Simulation summary

| Compound | Space group | Theory | Result | measured |
|---|---|---|---|---|
| hexagonal KFe2Ge3O11H3 | P63/m, No. 176 | r2SCAN+U | E_form -1.7 eV per atom | - |
| tetragonal BaGe2P2 | P42mc, No. 105 | r²SCAN | crystal density 4.57 g/cc; energy above the lowest-energy combination of other phases -21 meV per atom; atomisation energy per atom 3.94 eV per atom | density = 4.6 g/cm³ (single crystal, measured density) |
| orthorhombic GeRu2O7 | Pnna, No. 52 | r2SCAN+rVV10 | V/N 10 Å3/atom | - |
| orthorhombic Zr2Se5 | Pmmn, No. 59 | r2SCAN+rVV10 | crystal density 5.37 g/cc; atomisation energy per atom 4.94 eV per atom | - |
| monoclinic VSiO3 | C2/c, No. 15 | r2SCAN+U | net magnetization 0.0 μ_B/atom | - |
| boron oxide-I | - | r2SCANh | E_form -2.6 eV per atom | formation enthalpy = -1272.8 kJ/mol, or -2.6383 eV/atom (hexagonal, 298 K) |
| trigonal HfY2H7(01-12) surface | P-3m1, No. 164 | r²SCAN | E_surf 1.0 J/m² | - |
| triclinic Mo2O4H | P1, No. 1 | r2SCAN+U | maximum atomic magnetic moment μ_max 1.68 Bohr magnetons; μ0M 0.00 T; E(lowest non-FM order) − E(FM) -6 meV per magnetic atom | - |
| monoclinic Fe2O3 (ferric oxide) | C2/m, No. 12 | HSE06 | V/N 11 Å3/atom | Fe2O3 (R-3c): volume = 10.04 Å³/atom (diffraction) |
| tetragonal Al2Ir2Ba | I4/mmm, No. 139 | r²SCAN | calculated Eg 0.0 eV | - |
| tetragonal Bi4Sn2GaAg | I-42m, No. 121 | r2SCAN+rVV10 | V/N 35 Å3/atom | - |
| orthorhombic AgCsBr2 | Cmcm, No. 63 | r²SCAN | E_form -1.3 eV per atom | - |